Computed values

[r2SCAN+D3(BJ)] C20H16Cl4Cu4As4 (P-1) (remark: without LO-TO splitting): top optical phonon = 3201 cm-1
[HSE06+D3] CS2 (P42/mnm), at 0.5 GPa (remark: without LO-TO splitting): top optical phonon = 1550 cm-1; vs lab value: CS2 (Cmce) at ambient pressure: highest zone-centre phonon 1530 cm⁻¹ (ATR infrared)
[DFT (PBEsol)] intermetallic Ta7Ni (Pm-3, #200) (remark: without LO-TO splitting): top optical phonon = 240 cm-1
[GFN1-xTB (tight binding)] Cu4CdHgI8 (copper cadmium mercury iodide) (Amm2, #38) (remark: without LO-TO splitting): top optical phonon = 189 cm-1
[PET-OMAD-S (machine-learned potential)] Li2GeSe3 (Cc, #9) (remark: without LO-TO splitting): top optical phonon = 381 cm-1
[DFT (PBEsol)] ZnAl4As4Te (R3m, #160) (remark: without LO-TO splitting): top optical phonon = 365 cm-1
[DFT (PBEsol)] Mg2ZnGeO4 (C2/m, #12) (remark: without LO-TO splitting): top optical phonon = 516 cm-1
[hybrid DFT (HSE06)] CaYPd2Sn2 (P-3m1) (remark: without LO-TO splitting): top optical phonon = 196 cm-1